When I$_8$LiSc$_3$ (R-3m) is calculated with r2SCAN+rVV10, the magnetic polarization J is 0.057 T and the P(E$_F$) is 99 %. We ran r2SCAN meta-GGA on Co$_2$Ni$_8$Pd (C2/m) and found that its magnetic polarization J is 0.95 T and its P(E$_F$) is -73 %. When GaMn$_2$Ti (Fm-3m) is calculated with r2SCAN meta-GGA, the magnetic polarization J is 0.98 T and the P(E$_F$) is -26 %. When BrEu$_2$O$_2$ (C2/m) is calculated with r2SCAN meta-GGA, the magnetic polarization J is 1.46 T and the P(E$_F$) is 100 %. When Co$_3$Hf$_2$Mn (R-3m) is calculated with r2SCAN meta-GGA, the magnetic polarization J is 0.75 T and the P(E$_F$) is -21 %. We ran r2SCAN meta-GGA on Ca2Ni15Zn2 (R-3m) and found that its magnetic polarization J is 0.35 T and its P(E$_F$) is -65 %. We ran r2SCAN+U on BiMnO$_3$ (P2$_1$/c) and found that its magnetic polarization J is 0.76 T. Experiment gives BiMnO3 (monoclinic perovskite, C2/c) a saturation moment per atom of 0.78 μB (ceramic, 5 K, magnetization). When Fe$_3$Pd$_2$Rh$_3$ (Immm) is calculated with r2SCAN meta-GGA, the magnetic polarization J is 1.48 T and the P(E$_F$) is -57 %. We ran r2SCAN meta-GGA on FeIr$_2$Ni$_4$ (C2/m) and found that its magnetic polarization J is 1.01 T and its P(E$_F$) is -38 %. When orthorhombic Mn₅SiC (Cmcm) is calculated with r2SCAN meta-GGA, the magnetic polarization J is 0.80 T and the P(E$_F$) is 24 %. When Mn5SiC (Cmc21) is measured, the net moment is 0.3 μB/atom (at 3 K, by magnetisation measurements, on a powder). We ran r2SCAN meta-GGA on Ba$_2$GdO$_6$Ta (C2/m) and found that its magnetic polarization J is 0.53 T. When MnPt$_3$Si$_4$Sr$_2$ (P-4m2) is calculated with r2SCAN meta-GGA, the magnetic polarization J is 0.22 T and the P(E$_F$) is 6 %. When In$_4$ScZr$_3$ (P4/mmm) is calculated with r2SCAN meta-GGA, the magnetic polarization J is 0.036 T and the P(E$_F$) is 10 %. When Co$_8$Ti (I4/mmm) is calculated with r2SCAN meta-GGA, the magnetic polarization J is 1.43 T and the P(E$_F$) is -69 %. When tetragonal GdFeO₄ (I4₁/amd) is calculated with r2SCAN+U, the magnetic polarization J is 1.43 T. We ran r2SCAN+U on Cl$_6$Li$_2$Pu (P4$_2$/mnm) and found that its magnetic polarization J is 0.21 T.